Computed values

| Compound | Symmetry | Case | Theory | Remark | Result | expt. |
|---|---|---|---|---|---|---|
| lanthanum scandium oxide LaSc3O6 | R3, No. 146 | - | vdW-DF-C09 | doubtful: it includes the strain energy of another functional's geometry | formation energy -3.83 eV/atom | - |
| Al4Sr2Te5Se3 | P1, No. 1 | - | mTASK | - | hole effective mass (harmonic mean over directions) 0.624 m₀ | - |
| NiSrTeO6 | P312, No. 149 | - | DFT (PBEsol) | doubtful | mean high-frequency relative permittivity 5.581; n_avg (long-wavelength limit, mean over directions) 2.362 | - |
| intermetallic Ti4PtAg | P4/mmm, No. 123 | - | r2SCAN+SOC | - | V/N 16.6 Å³ per atom | - |
| intermetallic VRuFe4 | F-43m, No. 216 | - | DFT (r2SCAN) | doubtful | lowest zone-center optical phonon frequency (negative if imaginary) 101.9 cm-1 | - |
| intermetallic NiIn4 | Pm-3m, No. 221 | - | LAK | doubtful: it includes the strain energy of another functional's geometry | formation energy 0.01 eV/atom | - |
| indium aluminum antimonide InAlSb2 | R3m, No. 160 | +1.6% uniaxial strain along [11-20], other dimensions held | PET-OMAD-S (machine-learned potential) | - | E(ε) − E(0) 2.045 meV per atom; uniaxial stress (tension positive) 1.281 GPa | - |
| CrPb2SbO6 | C2/m, No. 12 | - | PBEsol+DMFT | - | largest lasting magnetic moment of any d shell in the paramagnetic regime 2.917 Bohr magnetons; maximum equal-time d-shell moment 3.055 Bohr magnetons | - |
| potassium sodium hexafluorosilicate (KNaSiF6) | P312, No. 149 | - | DFT (r2SCAN) | - | V/N 15.1 Å³ per atom | KNaSiF6 (Pnma): volume 13.94 Å³/atom (diffraction) |
| Be4Ra2AsP3 | Amm2, No. 38 | - | DFT (PBEsol) | - | formation energy -0.66 eV/atom | - |
| sodium barium strontium arsenide Na2BaSrAs2 | P-4m2, No. 115 | - | PET-OMAD-S (machine-learned potential) | - | c44 7.72 GPa; ν (Hill average) 0.322; v_L (polycrystal) 3.449 km/s; polycrystalline transverse sound velocity 1.767 km/s; Θ_D (elastic) 185.2 K | - |
| Be2Ge2PAs3 | C2 | - | PBEsol+D3(BJ) | - | formation energy -0.16 eV/atom | - |
| BaSc2S2Se2 | Cccm | - | DFT (r2SCAN) | - | low-frequency dielectric constant 9.3 | - |
| intermetallic W2IrCu | I4/mmm, No. 139 | - | DFT (PBEsol) | - | c13 236.6 GPa; c33 428.0 GPa; c44 152.9 GPa; free-carrier plasma energy averaged over all directions 5.470 eV; in-plane Drude plasma frequency 6.091 eV; ω_p ∥ c 3.944 eV | - |
| lanthanum manganese zinc nitride La6MnZnN2 | I4/mmm, No. 139 | +2.4% biaxial strain in the (110) plane | DFT (PBEsol) | - | electronic DOS in a window of about ±0.2 eV centered on the Fermi energy 1.012 states/eV per atom; electron spin polarization in an energy window around E_F -8.34 %; max. atomic spin moment m_s 3.891 Bohr magnetons; E(ε) − E(0) 7.836 meV per atom; half-trace of the in-plane stress tensor (compression negative) 2.161 GPa | - |
| indium tantalate (InTaO4) | Cmmm, No. 65 | on the lattice of GaTaO4 | MACE-MPA-0 (machine-learned potential) | - | lowest zone-center optical phonon frequency (negative if imaginary) -123.8 cm-1 | - |